Calculated properties

Compound & Symmetry & System & Functional & Result & measured \\
\hline
rock salt BaO & - & - & RPBE & cell volume per atom 23 Å³/atom & - \\
monoclinic ordered Hf0.5Zr0.5SeTe & Cm, monoclinic & ultrathin sheet, 1 layer & PBE+D3(BJ) & average nearest-neighbor distance ⟨d_NN⟩ 2.737 Å; vertical distance between the top and bottom atoms 3.393 Å; lattice constant a 3.821 Å; unit-cell edge length b 6.608 Å & - \\
monoclinic SnPtS2Se2 & Pm, monoclinic & ultrathin sheet, 2 layers & DFT (LDA) & cleaving energy 0.3 J m⁻² & - \\
TaN & P-62m & - & DFT-PBEsol & cell volume per atom 11 Å³/atom & volume 11.34 Å³/atom (diffraction) \\
SiC2 & P-3m1 & (11-20) surface, 4.4 Å film & WC & ionization potential (IP) 4.6 eV & - \\
(11-20) trigonal ordered Sc0.5Al0.5N surface & P3m1, trigonal & 6.7 Å film & DFT (LDA) & electron affinity χ 2.4 eV & - \\
orthorhombic ordered W0.5Mo0.5Se2 & Pmma, orthorhombic & ultrathin sheet, 2 layers & r2SCAN+rVV10 & theoretical E_g 1.4 eV & W0.5Mo0.5Se2 (monolayer, P63/mmc): optical gap 1.57 eV (monolayer, 300 K, photoluminescence) \\
corundum-type In2O3 & R-3c & (0001) surface, 7.3 Å film & DFT-PBEsol & theoretical E_g 1.6 eV & bulk In2O3 (corundum (α), R-3c): optical gap 3.7 eV \\